Simulation summary

monoclinic BiSb3Se6 (P2_1/m, No. 11) by MACE-MPA-0 (machine-learned potential) → formation energy from the elements -0.3 eV per atom
triclinic ordered CdSi0.25Ge0.75PAs (P1, No. 1) by SevenNet-l3i5 (machine-learned potential) → formation energy from the elements -0.1 eV per atom
monoclinic Ag3Ba2CuO4 (C2/m, No. 12) by MS2 (remark: doubtful: it includes the strain energy of another functional's geometry) → formation energy from the elements -1.3 eV per atom
monoclinic Nb3ReSe8 (Cm, No. 8) by rVV10 → formation energy from the elements -0.7 eV per atom
orthorhombic ordered Sc3Hf0.5Zr0.5 (Pmm2, No. 25) by DFT-r2SCAN → formation energy from the elements 0.0 eV per atom
SrSi2-type BaSi2 by SevenNet-l3i5 (machine-learned potential) → formation energy from the elements -0.4 eV per atom [measured: BaSi2 (Pnma): formation enthalpy = -140 kJ/mol (powder, Knudsen effusion vapour pressures)]
rhombohedral In3La4Mg (R-3m, No. 166) by DFT-PBEsol → formation energy from the elements -0.4 eV per atom
In3GaAs4 (P3m1) by PBEsol+D3(BJ) (remark: doubtful: it includes the strain energy of another functional's geometry) → formation energy from the elements -0.1 eV per atom
RbHgBr3 (C2/m) by rSCAN (remark: doubtful: it includes the strain energy of another functional's geometry) → formation energy from the elements -1.3 eV per atom
orthorhombic Nb2O8TiV (Imm2, No. 44) by DFT-HSE06 (remark: doubtful: it includes the strain energy of another functional's geometry) → formation energy from the elements -2.8 eV per atom
Rb2Cu2ZrS4 (C2/m) by DFT-HSE06 → formation energy from the elements -1.2 eV per atom
triclinic ordered Mg0.8Zn0.2S0.2Te0.4Se0.4 (P1, No. 1) by DFT-HSE06 → formation energy from the elements -1.2 eV per atom
rhombohedral BiI3 by r2SCAN+D3(BJ) → formation energy from the elements -0.8 eV per atom [measured: formation enthalpy = -151 kJ/mol (298 K)]
hexagonal ordered Al0.125Ga0.875B2 (P6/mmm, No. 191) by DFT-r2SCAN → formation energy from the elements 0.4 eV per atom
Ta6FeRu (C2/m) by DFT-HSE06 → formation energy from the elements 0.0 eV per atom
orthorhombic IrNiY2 (Amm2, No. 38) by DFT-HSE06 (remark: doubtful: it includes the strain energy of another functional's geometry) → formation energy from the elements -0.7 eV per atom
trigonal PtRhRu3 (P3m1, No. 156) by DFT-HSE06 → formation energy from the elements 0.0 eV per atom
tetragonal Pd2TaZn (P4/mmm, No. 123) by r2SCAN+SOC (remark: doubtful: it includes the strain energy of another functional's geometry) → formation energy from the elements -0.4 eV per atom
orthorhombic AlRh5 (Cmmm, No. 65) by DFT-r2SCAN → formation energy from the elements -0.3 eV per atom
orthorhombic GeMg2O4 (Fddd, No. 70) by r2SCAN+D3(BJ)-ATM → formation energy from the elements -2.5 eV per atom
orthorhombic PtSi (Pnma) by DFT-r2SCAN → formation energy from the elements -0.7 eV per atom [measured: formation enthalpy = -120 kJ/mol (298.15 K)]
Ca4S3 (R-3m) by PET-OMat-S (machine-learned potential) → formation energy from the elements -1.8 eV per atom
tetragonal AlLiSe2 (I-42d, No. 122) by DFT-HSE06 → formation energy from the elements -1.2 eV per atom
orthorhombic ordered Hf2.5Zr0.5GaO (Amm2, No. 38) by DFT-HSE06 → formation energy from the elements -1.3 eV per atom
orthorhombic Ga2InLa3Pt3 (Amm2, No. 38) by MACE-MPA-0 (machine-learned potential) → formation energy from the elements -1.0 eV per atom
tetragonal PdTa (P4/mmm, No. 123) by DFT (LDA) (remark: doubtful: it includes the strain energy of another functional's geometry) → formation energy from the elements -0.3 eV per atom
tetragonal Co3Mn2Rh3Ti8 (I4/mmm, No. 139) by DFT-PBEsol → formation energy from the elements -0.5 eV per atom
Nb2V2B3 (C2/m) by DFT-HSE06 → formation energy from the elements -0.5 eV per atom
orthorhombic Fe5Ir7 (Cmmm, No. 65) by PET-OMat-S (machine-learned potential) (remark: not the ground state) → formation energy from the elements 0.0 eV per atom
hexagonal GeMoRu (P-6m2, No. 187) by rev-vdW-DF2 (remark: doubtful: it includes the strain energy of another functional's geometry) → formation energy from the elements -0.1 eV per atom
monoclinic Nb2S10TaV (Pm, No. 6) by PET-MAD-S 1.6+D3(BJ) (machine-learned potential) → formation energy from the elements -0.8 eV per atom
hexagonal GaSb2Y6 (P-62m, No. 189) by DFT-PBEsol → formation energy from the elements -0.7 eV per atom